Crystal	Symmetry	System	Theory	Cell volume per atom [A^3/atom]	experiment
HgS	P63mc	-	PBEsol	25.5	HgS (F-43m): volume = 25.05 Å³/atom (diffraction)
zinc-blende AlAs	F-43m	-	PET-OMat-S (machine-learned potential)	23.6	volume = 22.67 Å³/atom (diffraction)
AlB2-type ZrB2	P6/mmm	at 5 GPa	PBEsol	9.9	ZrB2 (P6/mmm) at ambient pressure: volume = 10.18 Å³/atom (diffraction)
Bi2 I1 O4 Y1	P4/mmm	-	PET-OMat-S (machine-learned potential)	18.9	volume = 18.14 Å³/atom (diffraction)
shandite-type Ni3Sn2S2	R-3m	-0.75% biaxial strain in the (0001) plane	LDA	15.2	unstrained Ni3Sn2S2 (R-3m): volume = 16.25 Å³/atom (diffraction)
zinc-blende AlP	F-43m	at 1.5 GPa	PBEsol	20.1	-
Al1 Ga2 P3	Imm2	-	PET-MAD-S 1.6+D3(BJ) (machine-learned potential)	20.0	-
C1 Li1	Immm	-	PET-OMat-S+D3(BJ) (machine-learned potential)	11.1	volume = 11.99 Å³/atom (diffraction)
Hf1 N4 Nb2 Ta1	P-6m2	-	PET-MAD-S 1.6 (machine-learned potential)	10.8	-
N1 S1 Sc2	P4/mmm	-	PET-OMAD-S (machine-learned potential)	14.1	-
gamma-TiAl	-	-	EAM (force field)	17.4	-
zinc-blende GaSb	F-43m	-	r2SCAN+rVV10	28.5	-
YGa2	P6/mmm	at 4 GPa	r²SCAN	19.9	YGa2 (P6/mmm) at ambient pressure: volume = 21.05 Å³/atom (diffraction)
LiZnP	F-43m	-2.25% uniaxial strain along [111]	PET-OMAD-S (machine-learned potential)	15.0	unstrained LiZnP (F-43m): volume = 16.08 Å³/atom (diffraction)
Bi1 Rb1 S2	R-3m	-	LDA	27.5	-
wurtzite CdS	P6_3mc	-	Stillinger-Weber (force field)	24.8	volume = 25.12 Å³/atom (diffraction)
body-centered cubic Nb	-	at 10 gigapascals	r²SCAN	17.1	Nb (Im-3m) at ambient pressure: volume = 17.98 Å³/atom (diffraction)
N3 Nb1 Ta2	R32	-	PBEsol	10.7	-
ordered Mg0.5Zn0.5O	P-6m2	-1% strain applied along the [1-100] axis	PET-OMat-S (machine-learned potential)	11.6	-
fluorite-type BaF2	-	-	PBEsol	19.2	volume = 19.86 Å³/atom (diffraction)
cubic Li3Sb	-	-1.6% isotropic strain within the (001) plane	PBEsol	16.9	unstrained Li3Sb (Fm-3m): volume = 17.64 Å³/atom (diffraction)
layered LiRhO2	-	-3% isotropic strain within the (0001) plane	PBE	9.6	-
CrB-type YSi	Cmcm	-	r²SCAN	21.7	-
Al1 B1 N2	R3m	+0.8% isotropic strain within the (0001) plane	PBEsol	8.3	-
hcp Li	P6_3/mmc	+1.5% strain applied along the [0001] axis	PBEsol	20.5	unstrained Li (P63/mmc): volume = 21.34 Å³/atom (78 K, diffraction)
ordered Ga0.5Al0.5Sb	R-3m	-	PBEsol	23.1	-
C1b MgAgAs	-	-	LDA	19.2	volume = 20.25 Å³/atom (diffraction)
ordered Mg0.5Cd0.5Se	P3m1	-	MS2	27.4	-
periclase (MgO)	-	-1% isotropic strain within the (001) plane	vdW-DF-cx	9.5	unstrained MgO (Fm-3m): volume = 9.34 Å³/atom (296 K, diffraction)
sylvite (KCl)	-	at 8 gigapascals	r2SCAN+D3(BJ)	24.2	KCl (Fm-3m) at ambient pressure: volume = 31.08 Å³/atom (298 K, diffraction)
cubic ZnSe	-	-1% isotropic strain within the (111) plane	PET-OMat-S+D3(BJ) (machine-learned potential)	22.4	unstrained ZnSe (F-43m): volume = 22.55 Å³/atom (diffraction)
CoCuAg2	Fm-3m	-	PBEsol	13.9	-